DFT-r2SCAN predicts that Ti12RuSi23 (P2) has a lattice constant a of 8.326 Å, a lattice constant b of 8.206 Å and a lattice constant c of 8.413 Å.
HSE06+D3 predicts that Sn2S3Se (P-1) has a lattice constant a of 6.634 Å, a lattice constant b of 7.376 Å, a lattice constant c of 7.377 Å, a density of 4.634 g/cm³, a mean distance to the nearest neighbour of 2.580 Å and a mean spacing of the layers of 6.273 Å.
DFT-r2SCAN gives S_I in NaCuClI (P3m1) (1 in 9) a lattice constant a of 4.305 Å, a lattice constant c of 6.977 Å, a mean distance from the doped site to its 3 nearest neighbours of 2.211 Å and a change in volume per atom of -2.533 %.
DFT-r2SCAN predicts that Zn_In in LaCuIn (P31m) (1 in 9) has a lattice constant a of 7.532 Å, a lattice constant c of 4.251 Å, a mean distance from the doped site to its 12 nearest neighbours of 3.146 Å and a change in volume per atom of -1.186 %.
DFT-PBEsol gives As_P (6-fold site) in TiCr6P4 (P-6m2) (8.33% As) (remark: doubtful) a lattice constant a of 7.025 Å, a lattice constant c of 3.083 Å, a mean distance from the doped site to its 6 nearest neighbours of 2.420 Å and a change in volume per atom of 1.619 %.
DFT-r2SCAN predicts that Ru substituting for Mn in MnAl12 (Im-3) (1 in 4) has a lattice constant a of 7.426 Å, a mean distance from the doped site to its 12 nearest neighbours of 2.689 Å and a change in volume per atom of 0.452 %.
DFT-r2SCAN predicts that Br_Te (site 2 of 4) in Cd5ZnSe2Te4 (P3m1) (1 in 16) has a lattice constant a of 4.493 Å, a lattice constant c of 22.03 Å, a mean distance from the doped site to its 4 nearest neighbours of 2.911 Å and a change in volume per atom of 0.502 %.
DFT-r2SCAN predicts that S_P (4-fold site) in Sr2MnPt7P3 (F222) (1 in 6) has a lattice constant a of 5.792 Å, a lattice constant b of 5.802 Å, a lattice constant c of 27.10 Å, a mean distance from the doped site to its 4 nearest neighbours of 2.436 Å and a change in volume per atom of 0.372 %.
r2SCAN+rVV10 gives Sb substituting for Se (site 2 of 2) in Mo2SSe2Te (R3m) (1 in 8) a lattice constant a of 3.327 Å, a lattice constant c of 39.92 Å, a mean distance from the doped site to its 3 nearest neighbours of 2.751 Å and a change in volume per atom of 1.221 %.
DFT-r2SCAN predicts that Hf_Ti (site 2 of 4) in Ti9NbZn2 (P4/mmm) (1 in 18) has a lattice constant a of 4.051 Å, a lattice constant c of 12.28 Å, a mean distance from the doped site to its 12 nearest neighbours of 2.869 Å and a change in volume per atom of 1.320 %.
DFT-PBEsol gives Fe3PtNi2 (Cmmm) a lattice constant a of 3.605 Å, a lattice constant b of 10.70 Å, a lattice constant c of 3.633 Å, a density of 11.37 g/cm³, a mean distance to the nearest neighbour of 2.496 Å and a shortest distance between two atoms of 2.457 Å.
DFT-r2SCAN gives Si_Ge in WGe2 (I4/mmm) (1 in 18) a lattice constant a of 3.317 Å, a lattice constant c of 8.162 Å, a mean distance from the doped site to its 10 nearest neighbours of 2.694 Å and a change in volume per atom of -0.618 %.
DFT-r2SCAN predicts that Ba_Cs (next to 1 Cl and 5 I) in Cs4ClI3 (Cmmm) (1 in 16) has a lattice constant a of 10.73 Å, a lattice constant b of 15.21 Å, a lattice constant c of 5.300 Å, a mean distance from the doped site to its 6 nearest neighbours of 3.455 Å and a change in volume per atom of -1.506 %.
DFT-r2SCAN predicts that Ti substituting for Ta (site 3 of 3) in Ta3WO6 (R3) (1 in 12) has a lattice constant a of 4.855 Å, a lattice constant c of 16.56 Å, a mean distance from the doped site to its 6 nearest neighbours of 2.045 Å and a change in volume per atom of 0.123 %.
DFT-r2SCAN gives distorted-rutile NbO2 (I41/a) a lattice constant a of 13.73 Å and a lattice constant c of 5.990 Å. As measured, it has a = 13.66, c = 5.964 Å (diffraction).
DFT-r2SCAN predicts that YSc4AlN6 (C2/m) has a lattice constant a of 10.04 Å, a lattice constant b of 4.553 Å and a lattice constant c of 6.381 Å.
DFT-r2SCAN predicts that Br substituting for S (site 1 of 3) in Ti4PdS8 (C2/m) (1 in 16) has a lattice constant a of 11.95 Å, a lattice constant b of 6.868 Å, a lattice constant c of 8.614 Å, a mean distance from the doped site to its 4 nearest neighbours of 2.731 Å and a change in volume per atom of 2.066 %.
DFT-HSE06 predicts that SrCa2Te3 (Immm) has a lattice constant a of 4.581 Å, a lattice constant b of 6.503 Å, a lattice constant c of 13.76 Å, a density of 4.462 g/cm³, a mean distance to the nearest neighbour of 3.202 Å and a shortest distance between two atoms of 3.181 Å.
DFT-r2SCAN gives YPdGa2 (Cmcm) a lattice constant a of 4.402 Å, a lattice constant b of 10.12 Å and a lattice constant c of 6.584 Å.
DFT-PBEsol predicts that Li4BaSb2 (C2/m) has a lattice constant a of 8.190 Å, a lattice constant b of 4.730 Å, a density of 4.045 g/cm³, a mean distance to the nearest neighbour of 2.883 Å and a mean distance from Sb to its 7 nearest neighbours of 2.871 Å.
DFT-r2SCAN gives MgZnSSe (Pm) a lattice constant a of 5.674 Å, a lattice constant b of 3.997 Å, a lattice constant c of 8.002 Å and a β of the conventional cell of 90.04 °.
DFT-PBEsol predicts that In substituting for Sn (site 1 of 2) in Pb2Sn4S3Se3 (P2/m) (1 in 8) has a lattice constant a of 7.220 Å, a lattice constant b of 4.137 Å, a lattice constant c of 10.20 Å, a mean distance from the doped site to its 6 nearest neighbours of 2.908 Å and a change in volume per atom of -0.708 %.
DFT-r2SCAN predicts that Cu_Zn in MoZn6 (Fm-3m) (1 in 24) has a lattice constant a of 7.622 Å, a mean distance from the doped site to its 10 nearest neighbours of 2.655 Å and a change in volume per atom of -0.414 %.
DFT-r2SCAN gives YCoGa5 (P4/mmm) a lattice constant a of 4.183 Å and a lattice constant c of 6.760 Å. When YCoGa5 (P4/mmm) is measured, a = 4.213, c = 6.793 Å (HoCoGa5-type tetragonal, single crystal, 296 K, single-crystal X-ray diffraction).
DFT-r2SCAN gives HfNiGe (Pnma) a lattice constant a of 6.481 Å, a lattice constant b of 3.844 Å, a lattice constant c of 7.260 Å, a density of 11.38 g/cm³, a mean distance to the nearest neighbour of 2.502 Å and a mean distance from Hf to its 16 nearest neighbours of 3.020 Å. In the lab, it shows a = 6.5, b = 3.81, c = 7.29 Å (quoted from experiment, on the paper's own axes).
DFT-r2SCAN gives Pb_Cu in stannite Cu2HgGeS4 (1 in 8) a lattice constant a of 5.650 Å, a lattice constant c of 10.53 Å, a mean distance from the doped site to its 4 nearest neighbours of 2.774 Å and a change in volume per atom of 5.621 %.
DFT-r2SCAN predicts that Y2InGaAl4 (P4/mmm) has a lattice constant a of 4.322 Å, a lattice constant c of 4.286 Å, a density of 4.876 g/cm³, a mean distance to the nearest neighbour of 2.957 Å, a mean distance from Ga to its 12 nearest neighbours of 2.992 Å and a mean distance from In to its 12 nearest neighbours of 3.105 Å.
DFT-HSE06 predicts that SrH2O2 (Pnma) has a lattice constant a of 9.971 Å, a lattice constant b of 3.932 Å and a lattice constant c of 6.051 Å.
DFT-r2SCAN predicts that Ge_Pt (next to 3 Pt and 3 Te) in Pt2Te3 (C2/m) (1 in 12) has a lattice constant a of 6.984 Å, a lattice constant b of 4.031 Å, a lattice constant c of 17.93 Å, a mean distance from the doped site to its 6 nearest neighbours of 2.728 Å and a change in volume per atom of 0.670 %.
DFT-r2SCAN gives MoSi (P4/nmm) a lattice constant a of 3.183 Å and a lattice constant c of 5.499 Å.
DFT-r2SCAN predicts that Cu_Ru (site 3 of 4) in Ru4Co7Ni (P3m1) (25% Cu) has a lattice constant a of 2.568 Å, a lattice constant c of 24.59 Å, a mean distance from the doped site to its 12 nearest neighbours of 2.589 Å and a change in volume per atom of -1.417 %.
DFT-r2SCAN predicts that Ni substituting for Si in Nb5Si3 (P63/mcm) (1 in 12) has a lattice constant a of 7.545 Å, a lattice constant c of 5.239 Å, a mean distance from the doped site to its 11 nearest neighbours of 2.725 Å and a change in volume per atom of -0.253 %.